Calculations on SnSi2O6 in C222 (uniaxial strain ε = -1.2% along [010]) with DFT (PBE) yield a computed electronic band gap of 3.51 eV.
Calculations on Nb6As5P in C2 (+2% (001) biaxial strain) with DFT (PBEsol) yield an E(ε) − E(0) of 15.82 meV atom⁻¹ and an average in-plane stress (tensile positive) of 7.461 GPa.
With PBE+U, we obtain for K2Co3SnF12 in R-3m a V/N of 17.0 Å^3/atom.
With DFT (PBE), we obtain for SiGe3 in P3m1 (-1.5% biaxial strain in the (0001) plane) a computed lowest direct band-gap energy E_dir of 0.375 eV.
Calculations on BST50 in Pmm2 with SevenNet-0 (machine-learned potential) yield a formation energy of -3.16 eV atom⁻¹.
With DFT (PBE), we obtain for titanium orthosilicate in Cmmm (-1% (001) biaxial strain) a V/N of 9.2 Å^3/atom.
Calculations on Cd2PI in R3m (+1% uniaxial strain along [1-100]) with DFT (PBEsol) yield a mean lateral strain ε_lat of -0.332 %.
With DFT (PBE), we obtain for a sheet of Sb2TaNbS8 (remark: without LO-TO splitting) a top zone-centre optical mode of 335 1/cm.
Calculations on CdZnW2O8 in P2 with mBJ (remark: doubtful) yield an orientationally averaged effective hole mass (harmonic average) of 1.281 m_e.
With DFT (PBEsol), we obtain for Zr4Ti3N7 in C2/m (+1% biaxial strain in the (001) plane) a maximum first-shell bond length around titanium of 2.247 Å and a strain perpendicular to the (001) plane of -0.697 %.
Calculations on AlGaBi2 in P4/mmm with DFT (PBE) yield a ρ of 8.264 g/cm^3, a ⟨dNN⟩ of 3.246 Å, a cell parameter a of 4.990 Å, a lattice parameter c of 4.154 Å and a mean distance between the aluminum site and the 12 closest atoms of 3.340 Å.
With MACE-MPA-0 (machine-learned potential), we obtain for GaSc6AlN8 in Pmm2 a formation energy of -1.57 eV atom⁻¹.
With r2SCAN+rVV10, we obtain for BiSbTe2 in P3m1 (remark: doubtful: it includes the strain energy of another functional's geometry) a formation energy of -0.13 eV atom⁻¹.
With DFT (PBEsol), we obtain for Sn2GePb in P3m1 (uniaxial strain ε = -1% along [0001]) a V/N of 32.7 Å^3/atom.
With DFT (PBE), we obtain for BaAl2HfO6 in R32 (pressurized to 12 GPa) a V/N of 10.5 Å^3/atom.
With DFT (PBEsol), we obtain for a sheet of ZrSnSe4 a work function φ of 5.84 eV.
With rSCAN, we obtain for Sn2SSeTe2 in C2/m a computed electronic band gap of 0.00 eV.
Calculations on SrCaTi2O6 in Cmcm (+1% biaxial strain in the (001) plane) with DFT (PBEsol) yield an E(ε) − E(0) of 2.382 meV atom⁻¹ and an average in-plane stress (tensile positive) of 3.342 GPa.
With DFT (PBE), we obtain for Mn2GaAl2Ge in P4mm a formation energy of -0.20 eV atom⁻¹.
Calculations on AgPO3 in R3m with rev-vdW-DF2 yield an elastic tensor component C11 of 61.49 GPa, an elastic tensor component C12 of 36.02 GPa, an elastic tensor component C13 of 7.72 GPa, an elastic tensor component C33 of 32.23 GPa and an elastic tensor component C44 of 1.06 GPa.
Calculations on Ba2SrTi3O9 in Pm with DFT (r2SCAN) yield a formation energy of -3.47 eV atom⁻¹.
Calculations on ilmenite-type MnNiO3 (-2.4% (11-20) biaxial strain) with DFT (r2SCAN) yield a largest on-site spin moment of 2.668 Bohr magnetons. In experiments on unstrained MnNiO3 (R-3), the ordered moment is 2.2 μB (for Mn, neutron diffraction).
With CHGNet 0.3.0 (machine-learned potential), we obtain for WHfSi2O8 in Pm (remark: without LO-TO splitting) a top zone-centre optical mode of 880 1/cm.
Calculations on Hf2ZrO6 in P-3m1 with DFT (r2SCAN) yield a computed electronic band gap of 4.05 eV.
With DFT (PBE), we obtain for a sheet of C (-2% uniaxial strain in its plane, at right angles to a shortest lattice vector) (remark: doubtful) a work function φ of 4.18 eV.
Calculations on GeBi4Te7 in P-3m1 with DFT (LDA) yield a V/N of 31.8 Å^3/atom.
Calculations on Cu2BiSb in P-6m2 ((0001) biaxial strain, ε∥ = -3%, ε⊥ = 0) with BLYP yield an average DOS within approximately ±0.2 eV of the Fermi level of 0.434 states/eV per atom, an average Fermi velocity of 7.791 10⁵ m/s, an E(ε) − E(0) of 19.00 meV atom⁻¹ and an average in-plane stress (tensile positive) of -4.844 GPa.
Calculations on novgorodovaite (CaCH2O3Cl) (+2% (001) biaxial strain) with r2SCAN+D3(BJ) yield a computed lowest direct band-gap energy E_dir of 4.154 eV.
Calculations on BiTaCl8 in P2 with PBE+D3(BJ) yield a V/N of 29.3 Å^3/atom.
With CHGNet 0.3.0+D3(BJ) (machine-learned potential), we obtain for ordered MoTe0.5S1.5 in Cm a V/N of 18.5 Å^3/atom.
Calculations on HfVO4 in Pmc2_1 with DFT (PBE) yield an average DOS within approximately ±0.4 eV of the Fermi level of 0.219 states/eV per atom, a spin polarisation of the electronic states near the Fermi level of 73.89 % and a largest on-site spin moment of 0.718 Bohr magnetons.
Calculations on mercury selenide in P3_221 with rSCAN yield a V/N of 27.6 Å^3/atom. In experiments on HgSe (F-43m), the volume is 27.98 Å³/atom (diffraction).